First-principles data

Zr5Pb3Te [P6_3/mcm, hexagonal] | r2SCAN meta-GGA | unit cell dimension a 8.843 Å | cell parameter along the c axis 6.197 Å
wurtzite-type AlN with calcium substituted on 8.33% and hafnium on 8.33% of the cation sites, (0001) film at 0% biaxial strain, one quasi-random Al40Ca4Hf4N48 cell | DFT-LDA (remark: not checked against measurements) | a-axis length 3.185 Å | cell parameter c 5.001 Å
Mg-substituted polar orthorhombic HfO2 with Mg on 3.12% of cation sites and 1.56% of the O sites vacant to compensate it, (111) film at +3% biaxial strain, one quasi-random Hf31MgO63 cell | DFT (PBEsol) (remark: not checked against measurements) | a-axis length 5.295 Å | cell parameter b 5.082 Å | cell parameter c 5.094 Å
C49 TiSi2 [Cmcm] | DFT (PBEsol) | unit cell dimension a 3.5151 Å | cell parameter along the b axis 13.3481 Å | cell parameter along the c axis 3.5569 Å; vs measured: TiSi2 (Cmcm): a = 3.55, b = 13.49, c = 3.55 Å (film, X-ray diffraction, on the paper's own axes)
zinc blende ZnO with Be on 41.7% of the cation sites, stress-free, one quasi-random Zn28Be20O48 cell | DFT (PBEsol) (remark: not checked against measurements) | a-axis length 4.227 Å
Be,O-codoped wurtzite GaN with 8.33% of the cation sites occupied by Be and 8.33% of the anion sites by O, stress-free, one quasi-random Ga44Be4N44O4 cell | HSE06 hybrid DFT (remark: not checked against measurements) | a-axis length 3.165 Å | cell parameter c 5.124 Å
Re3N [P-6m2, hexagonal] | DFT (PBEsol) | unit cell dimension a 2.8029 Å | cell parameter along the c axis 7.1084 Å; vs measured: a = 2.811, c = 7.154 Å
Sc-substituted polar orthorhombic Hf0.5Zr0.5O2 with Sc on 6.25% of cation sites and 1.56% of the O sites vacant to compensate it, (001) film at -1% biaxial strain, one quasi-random Hf15Zr15Sc2O63 cell | DFT-LDA (remark: not checked against measurements) | a-axis length 5.135 Å | cell parameter b 4.946 Å | cell parameter c 5.060 Å
HfO2 (Pca2₁) doped with Ce at 9.38% of the cation sublattice, stress-free, one quasi-random Hf29Ce3O64 cell | r2SCAN meta-GGA | a-axis length 5.278 Å | cell parameter b 5.072 Å | cell parameter c 5.106 Å
rutile TiO2 with 1 Sc_Ti and 1 Li_i per 8-f.u. cell, lowest arrangement found, stress-free, space group P-1, the ideal rutile cell's axes a ≤ b | DFT-LDA (remark: not checked against measurements) | unit-cell dimension a 4.554 Å | unit-cell edge length b 4.692 Å | unit-cell edge length c 2.934 Å | volume per f.u. 31.34 Å³ | maximum lattice angle deviation from 90° 0.9 deg
zinc blende Al0.75Sc0.25N with La on 8.33% of the cation sites, stress-free, one quasi-random Al32Sc12La4N48 cell | r2SCAN+rVV10 (remark: not checked against measurements) | a-axis length 4.583 Å
SrTiO3 (perovskite, 8 f.u. cell, 1 Mg in place of Ti, 2 La in place of Sr), lowest arrangement found, stress-free, space group P1, pseudocubic axes a ≤ b ≤ c | DFT-LDA (remark: not checked against measurements) | unit-cell dimension a 3.842 Å | unit-cell edge length b 3.853 Å | unit-cell edge length c 3.887 Å | volume per f.u. 57.52 Å³ | avg. ∠M–X–M (X = anion linking MX₆ octahedra) 166.4 deg | maximum lattice angle deviation from 90° 0.3 deg
NaCl-type MgO with 4 Be substituted for Mg per 16 formula units, one quasi-random cell, stress-free, space group P1, pseudocubic axes a ≤ b ≤ c | DFT-LDA (remark: not checked against measurements) | unit-cell dimension a 4.114 Å | unit-cell edge length b 4.115 Å | unit-cell edge length c 4.143 Å | volume per f.u. 17.52 Å³ | maximum lattice angle deviation from 90° 1.4 deg
cation-codoped polar orthorhombic Hf0.5Zr0.5O2 containing Gd (12.5% of cation sites) and Nb (12.5% of cation sites), stress-free, one quasi-random Hf12Zr12Gd4Nb4O64 cell | DFT-LDA (remark: not checked against measurements) | a-axis length 5.216 Å | cell parameter b 5.026 Å | cell parameter c 5.045 Å
cubic zinc-blende GaN with 25% of the cations substituted by Y, stress-free, one quasi-random Ga36Y12N48 cell | DFT (PBEsol) (remark: not checked against measurements) | a-axis length 4.677 Å
wurtzite AlN with Sc on 33.3% of the cation sites, (0001) film at -1% biaxial strain, one quasi-random Al32Sc16N48 cell | DFT-LDA (remark: not checked against measurements) | a-axis length 3.213 Å | cell parameter c 4.990 Å